r2SCAN meta-GGA gives Cu$_2$N$_4$H$_{12}$SO$_4$ (P$\bar{4}$2$_1$c) (element: O, hole: whole) an energy separation from the first inflection point to the first maximum of 1.3 eV.
r2SCAN meta-GGA gives Al4GeC4 (P63mc) a bulk modulus B$_0$ of 157 GPa.
r2SCAN+rVV10 gives the (10$\bar{1}$1) facet of indium monotelluride (InTe) (P6$_3$/mmc) a work function φ of 4.29 eV.
r2SCAN meta-GGA predicts that W$_5$Nb$_4$La$_4$O$_{27}$ (P4/mmm) (remark: the magnetic order is undecided) has a net magnetic moment μ of 0.04 μ_B/atom.
BSE on r2SCAN predicts that MoNOF$_7$ (P1) has a linear dichroism in N K-edge XAS of 25.84 Mb and a BSE depth of the lowest-energy N K-edge XAS peak below the CBM of 8.1 eV.
r2SCAN meta-GGA gives Cu2Au (Cmmm) a rigidity modulus of 43 GPa and a Young's modulus of 119 GPa.
r2SCAN meta-GGA gives Ba$_3$Si$_4$H$_2$ (C2/c) a cell volume per atom of 25.6 A^3/atom.
r2SCAN+rVV10 predicts that Al$_2$ScLi (P4/mmm) has a net magnetic moment μ of 0.00 μ_B/atom.
Experiment gives CoSbSe (marcasite type, Pnnm) a density of 7.68 g/cm³ (298 K, X-ray density). r2SCAN meta-GGA predicts that CoSbSe (Pca2$_1$) has a ρ of 7.95 g/cm^3, an energy relative to competing phases of 27 meV/atom and a cohesive energy per atom of 3.54 eV per atom.
r2SCAN+rVV10 predicts that the (11-26) surface of MgSb2I2 (R3m) has a γ$_{surf}$ of 0.47 J/m2.
r2SCAN meta-GGA gives GaMnLu (Pnma) a heat of formation of -0.48 eV per atom.
r2SCAN meta-GGA gives the Pt$_3$Ti$_5$(11$\bar{2}$0) surface (P6$_3$/mcm) a γ$_{surf}$ of 2.16 J/m2.
Boltzmann equation in PET-MAD, on a structure that the potential relaxed and DFT didn't predicts that NbCu$_3$TeSe$_3$ (R3m) (temperature: 300) has a ratio of coherences' conductivity κ$_C$ to total lattice thermal conductivity at 300 K (Boltzmann equation, machine-learned force field) of 1.26 %, a 4-phonon scattering normalised by total scattering for heat-transporting modes at 300 K (phonon Boltzmann equation, MLFF) of 10.4 %, a κ-weighted median phonon MFP (MLIP, BTE, 300 K) of 97.0 nm, a phonon thermal conductivity along a at 300 K from the BTE with MLIP force constants of 5.30 W/m·K, a phononic thermal conductivity κ$_{ph}$ parallel to the crystallographic b axis at 300 K from the BTE with a machine learning potential (MLP) of 5.30 W/m·K and a κ$_{ph}$ ∥ c (300 K, BTE, ML potential) of 5.32 W/m·K.
Experimentally, KF (Fm-3m) has a band gap of 10.9 eV. HSE06 hybrid DFT gives potassium fluoride (KF) (P6$_3$/mmc) a calculated smallest direct band-gap energy E$_g$,dir of 8.20 eV.
r2SCAN meta-GGA gives the (011) surface of CoAlSi (Aea2) (no spin) a γ$_{surf}$ of 1.83 J/m2.
r2SCAN meta-GGA predicts that the (001) surface of Na2Sn2S3 (Cm) (remark: may be polar) has a γ$_{surf}$ of 0.21 J/m2.
G₀W₀@r2SCAN, with spin-orbit coupling where it matters, at 300 K gives ZrSe$_2$S (P2$_1$/m) an electron DOS effective mass (G0W0) of 0.87 m_0.
r2SCAN+rVV10 gives V$_2$SnBaO$_7$ (Pc) a pressure coefficient of the mean refractive index of 25.32 10⁻³ per GPa, a highest photoelastic stress coefficient of 18.96 per TPa, a maximum M$_2$ (longitudinal acoustic mode) of 30.60 10⁻¹⁵ s³/kg and a maximum Brillouin figure of merit n⁷p²/(ρv) of 867 10⁻⁹ m² s/kg.
r2SCAN+rVV10, with independent particles predicts that TaHgSe$_2$ (P$\bar{6}$m2) (gap: HSE06) has a layer thickness d (OD = 3, λ = 193 nm) of 52 nm, an optical constant n of the film at a wavelength of 193 nm of 1.82 and an extinction coefficient κ of the film at a wavelength of 193 nm of 2.05.
r2SCAN+U, at 300 K with vibrations gives V$_2$Ti$_3$O$_9$ (C2/c) a mean atomic volume at T = 300 K including lattice vibrations from r2SCAN with a Hubbard U correction of 10.49 A^3/atom.
r2SCAN+rVV10 gives Li5SrMgBi2Sb (R3m) a heat of formation of -0.75 eV per atom.
r2SCAN meta-GGA predicts that VGaNa$_4$O$_4$ (R$\bar{3}$m) has a ρ of 3.37 g/cm^3, an energy relative to competing phases of 221 meV/atom, a cohesive energy per atom of 4.01 eV per atom and a DOS(E$_F$) of 0.20 per eV per atom.
DFT (PBEsol) predicts that Pb$_5$GaIn$_4$ (P4/mmm) has a rigidity modulus of 8 GPa and a Young's modulus of 22 GPa.
r2SCAN+rVV10 predicts that the (21-30) surface of NaCu5S3 (P6322) has a γ$_{surf}$ of 0.68 J/m2.